Q: What does PBEsol+DMFT give for C15 Mn2Zr?
A: The largest lasting moment of a d shell in the paramagnet is 0.867 μB, the largest instantaneous moment of a d shell is 2.205 μB and the mass enhancement of the quasiparticles is 1.902.

Q: What does HSE06 give for B2 AlIr?
A: The formation energy is -1.18 eV per atom.
In the lab, AlIr (Pm-3m) shows a formation enthalpy of -185.5 kJ/mol (powder, direct synthesis calorimetry).

Q: What does r2SCAN give for tetragonal V4W (I4/m)?
A: The formation energy is -0.04 eV per atom.

Task: estimate the PBEsol result for chalcopyrite SnZnP2.
Answer: formation energy -0.18 eV per atom
Measurements on SnZnP2 (I-42d) find a formation enthalpy of -86.6 kJ/mol.

Q: What does PBEsol+D3(BJ) give for monoclinic AlLaTe2 (Pm) (remark: doubtful: it includes the strain energy of another functional's geometry)?
A: The formation energy is -1.02 eV per atom.

Task: estimate the MACE-MPA-0 (machine-learned potential) result for monoclinic Zn2NiCuGe (P2/c) (2 + 2 superlattice).
Answer: shear modulus (Hill average) 41.84 GPa, Young's modulus (Hill average) 110.4 GPa, Poisson's ratio (Hill average) 0.320, longitudinal speed of sound in a polycrystal 4.608 km/s, transverse speed of sound in a polycrystal 2.373 km/s and elastic Debye temperature 324.0 K

Q: What does PET-MAD-S 1.6 (machine-learned potential) give for rhombohedral Cd2Zn2Ca2Ba (R-3m)?
A: The shear modulus (Hill average) is 11.76 GPa, the Young's modulus (Hill average) is 31.06 GPa, the elastic constant C11 is 52.81 GPa, the elastic constant C12 is 26.98 GPa, the elastic constant C13 is 22.08 GPa and the elastic constant C33 is 28.69 GPa.

Q: What does mTASK give for tetragonal AuCuBa4As2 (P4/nmm) (2 + 2 superlattice)?
A: The hole mass (harmonic mean over directions) is 0.399 m_e.

Task: estimate the r2SCAN result for monoclinic Ir3SiGe (P2/m) (1 + 1 superlattice).
Answer: density of states within about 0.4 eV of the Fermi level 0.221 states/eV per atom

Task: estimate the LDA result for tetragonal GaCr4 (I4/m).
Answer: volume 11.3 Å³ per atom

Task: estimate the PBEsol result for orthorhombic Co5W (Cmmm) (remark: doubtful).
Answer: net magnetic moment 0.62 μB per atom

Q: What does optPBE-vdW give for trigonal Ga4TeSeS2 (P3m1) (1 + 1 superlattice)?
A: The hole mass (harmonic mean over directions) is 0.260 m_e.

Q: What does r²SCAN0 give for CrWMn2O8 (Amm2) (1 + 1 superlattice)?
A: The calculated band gap is 2.24 eV.

Q: What does r²SCAN+rVV10 give for a sheet of BSe?
A: The ionization potential is 5.88 eV.

Q: What does SevenNet-l3i5 (machine-learned potential) give for rhombohedral Pt3Ni3Mo2 (R-3m) (1 + 1 superlattice)?
A: The bulk modulus is 238 GPa.

Q: What does r2SCAN give for orthorhombic CuLiSr2P2 (Pmm2) (2 + 2 superlattice)?
A: The mean distance from Li to its 3 nearest neighbours is 2.442 Å.